Formula, Space group, Case, Functional, Remark, Result, measured
LaSbTe(100) slab, "P4/nmm, no. 129", film thickness 8.8 Å, DFT-PBEsol, -, ionization potential (IP) 4.34 eV, -
KSbS2(001) slab, "C2/c, no. 15", film thickness 8.9 Å, MACE-MPA-0 (machine-learned potential), -, surface formation energy 0.13 J m-2, -
Zr3Te2S, "R32, no. 155", "Zr_i× defect, 24 atoms per supercell, pure elements as reference", DFT (LDA), doubtful: it includes the strain energy of another functional's geometry, E_form 2.83 eV, -
orthorhombic TlF, Pbcm, "sheet, 1 layer", HSE06@PBE, -, ionization potential (IP) 6.62 eV, -
Al2CTe(11-20) slab, "R3m, no. 160", film thickness 5.4 Å, WC, -, ionization potential (IP) 4.20 eV, -
Ge, "P6_3/mmc, no. 194", "Mg_Ge defect (site 1 of 2), 1 out of 36", DFT (LDA), -, DOS within ~0.4 eV of EF 0.433 states/eV per atom, -
CsCl(110) slab, "Pm-3m, no. 221", film thickness 14.0 Å, HSE06@PBE, -, calculated smallest direct gap 5.734 eV, bulk CsCl (Pm-3m): band gap = 8.3 eV
Sn4Zn4SbP7, "P1, no. 1", -, DFT (r2SCAN), -, ρ_calc 4.733 g/cm³; ⟨dNN⟩ 2.425 Å; a-axis length 7.022 Å; cell parameter along the b axis 7.023 Å; lattice parameter c 8.112 Å; mean Sb–neighbor distance (4 nearest neighbors) 2.665 Å, -
BiPbAg2Li4(11-20) slab, "R3m, no. 160", film thickness 9.4 Å, PBE+D3(BJ), -, calculated band gap Eg 0.00 eV, -
TlAlTi6N2, "Fm-3m, no. 225", -, DFT-PBE, -, ρ_calc 6.247 g/cm³; ⟨dNN⟩ 2.259 Å; a-axis length 8.345 Å; mean Tl–neighbor distance (12 nearest neighbors) 2.950 Å; mean Al–neighbor distance (12 nearest neighbors) 2.950 Å, -
Al3PAsSb(010) slab, "Cm, no. 8", film thickness 8.2 Å, DFT (LDA), -, ionization potential (IP) 5.50 eV, -
4H-ZnS(10-10) slab, -, film thickness 16.7 Å, HSEsol, -, calculated smallest direct gap 2.849 eV, "bulk ZnS (4H, P63mc): band gap = 3.85 eV"
Cd2SeTe, "R3m, no. 160", "V_Te× defect, 28-atom supercell under -1.2% (0001) biaxial strain ({111} of the parent cubic lattice), pure-element chemical potentials", LAK, doubtful: it includes the strain energy of another functional's geometry, E_form 1.70 eV, -
L21 ZnCo2Ge(110) slab, -, film thickness 4.0 Å, DFT (LDA), -, DOS within ~0.2 eV of EF 1.432 states/eV per atom, -
tetragonal γ-AlLiO2(001) slab, -, film thickness 9.4 Å, DFT-PBEsol, -, ⟨dNN⟩ 1.767 Å; height difference between the highest and lowest nuclei in the film 8.039 Å; shortest nearest-neighbor distance 1.671 Å, -
InGa2P3, Imm2, "(010) surface, 5.9 Å film", WC, doubtful: it includes the strain energy of another functional's geometry, surface formation energy 0.85 J m-2, -
Si3GeC4, P-43m, "In substituting for Ge, 1 in 4", DFT-PBEsol, doubtful: it includes the strain energy of another functional's geometry, substitution energy E_sub 2.81 eV, -
Mg4AsCl5, "P-62m, no. 189", -, DFT (r2SCAN), -, elastic stiffness c44 15.27 GPa; νH 0.361, -
SnCdSb2(11-20) slab, "P3m1, no. 156", film thickness 6.9 Å, PET-OMat-S (machine-learned potential), -, surface formation energy 0.29 J m-2, -
4H-SnS2, "P6_3mc, no. 186", -, rSCAN, -, calculated band gap Eg 1.58 eV, "band gap = 2.22 eV (4-layer polytype, optical absorption)"
Co6Ir3Pd, "Pm, no. 6", -, RPBE, -, net magnetic moment μ 1.15 μB per atom, -
SnGeSi2O8, "P1, no. 1", -, DFT-PBEsol, -, average volume per atom 17.0 A^3/atom, -
monoclinic InSe, C2/m, "sheet, 4 layers", PBE+D3(BJ), -, hole effective mass mh* harmonically averaged over directions 1.016 m_e, -
PtNiGe2, Pmc21, -, DFT-PBEsol, -, DOS within ~0.2 eV of EF 0.295 states/eV per atom, -
Cu2Ag2LiCl5, "Cm, no. 8", -, DFT-PBEsol, doubtful: the cell and its end members may not have kept one structure, alloy formation enthalpy from the C2/m parent compounds Ag3Cu2Cl5 and Li3Cu2Cl5 0.922 meV atom⁻¹, -
ZrSiTe(100) slab, "P4/nmm, no. 129", film thickness 3.7 Å, DFT-PBE, -, work function φ 4.51 eV, -
CaCd3, Pm-3m, "(111) surface, 13.2 Å film", DFT (r2SCAN), -, work function φ 3.39 eV, -
Mo3AlC2N2, "P-3m1, no. 164", -, DFT (r2SCAN), -, DOS within ~0.4 eV of EF 0.203 states/eV per atom, -
Al2GaP3, "I-4m2, no. 119", -, GW (G0W0 from PBE), -, calculated band gap Eg 2.20 eV, -
3R-MoTe2, -, "nanosheet, 4 ML", rev-vdW-DF2, -, ⟨dNN⟩ 2.738 Å; thickness d from the bottommost to the topmost atom 24.87 Å; average interlayer spacing 7.081 Å, -
IrLaP(110) slab, "I4_1md, no. 109", film thickness 8.7 Å, r²SCAN+D3(BJ)-ATM, -, DOS within ~0.2 eV of EF 0.500 states/eV per atom, -
PtPd3GeSi3, "Pm, no. 6", -, DFT (r2SCAN), "doubtful: the average over energy may be far from the value at the Fermi level itself, and can even change the other way", DOS within ~0.4 eV of EF 0.261 states/eV per atom, -